Calculated properties

tetragonal ordered Ga0.5Al0.5I2 [I-4, tetragonal]
functional: hybrid DFT (HSE06)
theoretical Eg^dir: 3.75 eV

orthorhombic NaGe2N3 [Cmc21, orthorhombic]
functional: DFT (r2SCAN)
atomic volume: 12.2 Å^3/atom

MnClF [R-3m]
functional: r²SCAN+rVV10
maximum magnetic moment on an individual atom: 4.25 μB
magnetisation μ0M: 0.00 T
ferromagnetic stabilization energy relative to the lowest competing magnetic order: -14 meV per magnetic atom

rhombohedral KAuF6 [R-3m, rhombohedral]
functional: r²SCAN+rVV10
magnetic moment: 0.00 μ_B/atom

monoclinic KSrBi2O6 [P21/m, monoclinic]
functional: DFT (r2SCAN)
atomic volume: 15.1 Å^3/atom

hexagonal Ra2ScGaO5 [P-6m2, hexagonal]
functional: DFT (r2SCAN)
atomic volume: 17.4 Å^3/atom

orthorhombic Ni2RhZn2(100) surface [Cmmm, orthorhombic]
functional: DFT (r2SCAN)
r2SCAN molecular adsorption energy of CH4: -0.08 eV

tetragonal Zr2Ni(103) surface [I4/mmm, tetragonal], ISPIN = 1
functional: DFT (r2SCAN)
work function: 3.93 eV

orthorhombic Sr3CrN4 [Pbca, orthorhombic]
functional: DFT (r2SCAN)
atomic volume: 17.1 Å^3/atom
experimental value: volume 17.02 Å³/atom (293 K, diffraction)

tetragonal ZrNiSiAs [P4/nmm, tetragonal]
functional: DFT (r2SCAN)
remark: the magnetic order is undecided
magnetic moment: 0.10 μ_B/atom

orthorhombic LiScSiO4 [Pnma, orthorhombic]
functional: G0W0@r²SCAN
minimum direct G0W0 band gap (r2SCAN starting point): 8.12 eV
G₀W₀/r²SCAN gap difference Eg(direct) − Eg(fundamental): 0.00 eV

rhombohedral TlInF6 [R-3, rhombohedral]
functional: DFT-PBEsol
calculated density: 5.76 g cm⁻³

orthorhombic Ba2MnFeO6 [Amm2, orthorhombic], gap: HSE06, wavelength: 589, thickness: 500
functional: r²SCAN+U
theoretical Kane energy EP of the lowest direct interband transition: 0.00 eV

tetragonal AcOBr [P4/nmm, tetragonal]
functional: DFT (r2SCAN)
calculated density: 7.61 g cm⁻³
formation energy ΔEcp relative to the most competing phases: -189 meV per atom
E_coh: 5.87 eV/atom
experimental value: density 7.9 g/cm³ (tetragonal, 298 K)

rhombohedral BaOsO5 [R32, rhombohedral]
functional: r²SCAN+rVV10
ΔEf: -1.77 eV/atom

H2N-Si-Si-F surface dimer (ε = +2%)
functional: r²SCAN ΔSCF with a full core hole
N 1s XPS peak shift: -0.27 eV

Ca4Rh3H12 [Im-3m]
functional: r²SCAN+rVV10
calculated density: 4.22 g cm⁻³
formation energy ΔEcp relative to the most competing phases: -21 meV per atom
E_coh: 3.54 eV/atom
N(EF): 0.13 per eV per atom

luzonite-type Ga0.75Al0.25As
functional: r²SCAN+rVV10
ΔEf: -0.48 eV/atom

vacancy-ordered double perovskite K2TiCl6 [Fm-3m], (331) surface
functional: r²SCAN+rVV10
surface energy σ: 0.19 J m⁻²

rhombohedral MgCu4As2 [R-3m, rhombohedral]
functional: DFT (r2SCAN)
magnetic moment: 0.00 μ_B/atom

anion-initiated Al4AsSb3 on In2PAs under −1% strain
functional: our DFT code (r²SCAN)
remark: positive if it keeps its carrier in the second material
ΔEv: -0.373 eV
offset between the conduction band minima: 0.760 eV

monoclinic Tb2ThNi2 [C2/m, monoclinic]
functional: DFT (r2SCAN)
ΔEf: -0.33 eV/atom

Ba2Ge [Pnma]
functional: r²SCAN+rVV10
atomic volume: 38.1 Å^3/atom
experimental value: volume 38.42 Å³/atom (diffraction)

tetragonal RaPd2P2(105) surface [I4/mmm, tetragonal]
functional: DFT (r2SCAN)
surface energy σ: 0.67 J m⁻²

tetragonal HgTh(AsO4)2 [I-4, tetragonal]
functional: r²SCAN+rVV10
calculated density: 7.90 g cm⁻³
formation energy ΔEcp relative to the most competing phases: -34 meV per atom
E_coh: 5.00 eV/atom

sulfur defect in Al36Ga12N48
functional: VASP (PBEsol, Makov-Payne)
depth of the transition level between the +1 and −1 charge states: -0.585 eV
Franck-Condon ionization energy: 0.165 eV

γ-Na2MoO4
functional: DD-r²SCANH with spin-orbit coupling
theoretical electronic band gap: 7.89 eV
experimental value: Na2MoO4 (Fd-3m): optical gap 4.57 eV (absorption edge from [F(R)hv]^2 plot, UV-Vis diffuse reflectance)

rhombohedral ThZnAsN [R-3m, rhombohedral]
functional: HSE06+D3
theoretical electronic band gap: 0.90 eV

ThSnI6 [P21/m], In on Sn's site
functional: the study of a defect (r²SCAN+rVV10, against HSE06's band edges)
ΔHf of the defect at EF = E_VBM + Eg/2 in its most favorable growth limit: 0.23 eV
emission peak energy: 1.31 eV
classical capture barrier: 0.72 eV

Mg knock-out event in AlP at −1.1% lattice strain
functional: VASP (LDA)
knock-on threshold electron energy: 81.9 keV
FP formation energy: 3.69 eV
return barrier: 0.815 eV
pair relaxation volume ΔV_rel: -11.0 Å^3

rhombohedral ZnSnF6 [R-3, rhombohedral]
functional: rev-vdW-DF2
theoretical electronic band gap: 3.78 eV

BaPt [Cmcm]
functional: r²SCAN+rVV10
theoretical electronic band gap: 0.00 eV